First-principles data

We ran PET-OMat-S+D3(BJ) (machine-learned potential) on orthorhombic GaLuTe3 (space group Cmc2_1, no. 36) (in the ScGaTe3 lattice) and found that its frequency of the lowest Γ-point optical mode (negative values denote imaginary frequencies) is 30.51 cm-1.
When tetragonal Pd2Zr (space group I4/mmm, no. 139) (in the TiPd2 lattice) is calculated with HSE06, the density of states within about 0.2 eV of the Fermi energy is 0.472 states/eV per atom.
When orthorhombic MgGePAs (space group I2_12_12_1, no. 24) is calculated with LDA, the electron effective mass m* is 0.12 mₑ.
When orthorhombic LaSe2 (space group Immm, no. 71) (biaxially strained by +2.25% in the (010) plane) is calculated with r2SCAN, the calculated band-gap energy is 1.28 eV. In experiments on LaSe2 (P21/c), the band gap is 1.06 eV (film, optical transmission).
When tetragonal Ag2RhSc (space group I4/mmm, no. 139) is calculated with r2SCAN, the ρ_calc is 9.057 g/cc, the mean distance to the closest neighbouring atom is 2.714 Å, the lattice constant a is 3.838 Å, the c-axis length is 9.052 Å and the ⟨d_NN⟩ (Ag site, 12-fold coordination) is 2.883 Å.
When monoclinic GaOsOCl4 (space group C2/m, no. 12) is calculated with rVV10 (remark: without LO-TO splitting), the ω_max(Γ) is 785 cm-1.
When WCu (space group P-1) is calculated with PET-OMat-S (machine-learned potential), the cell volume per atom is 14.2 Å³/atom.
We ran r2SCAN on tetragonal TiCu2Ag2Te4 (space group I-42m, no. 121) (biaxially strained by -0.75% in the (001) plane) and found that its calculated minimum vertical band gap is 1.231 eV.
We ran HISS+SOC on tetragonal Rh2BaGeAs (space group I4mm, no. 107) (biaxially strained by -1.5% in the (001) plane) and found that its density of states within about 0.2 eV of the Fermi energy is 0.296 states/eV per atom, its E(ε) − E(0) is 5.326 meV per atom and its average in-plane stress (σ_xx + σ_yy)/2 (tensile > 0) is -2.849 GPa.
When tetragonal AuPd2Sc3 (space group P4/mmm, no. 123) is calculated with mBEEF, the cell volume per atom is 18.4 Å³/atom.
When tetragonal Ga2Cr5Ti (space group P-4m2, no. 115) is calculated with MACE-MPA-0 (machine-learned potential), the G_VRH is 105.2 GPa, the Young's modulus (Voigt–Reuss–Hill average) is 262.9 GPa, the C11 is 351.7 GPa, the C12 is 66.84 GPa, the C13 is 109.3 GPa and the C33 is 304.4 GPa.
We ran r2SCAN on cubic BiPdCa (space group F-43m, no. 216) and found that its C44 is 19.70 GPa, its VRH Poisson's ratio is 0.329, its longitudinal wave velocity of the polycrystalline aggregate is 3.536 km s⁻¹, its isotropic aggregate V_S is 1.785 km s⁻¹ and its Θ_D (elastic) is 201.8 K.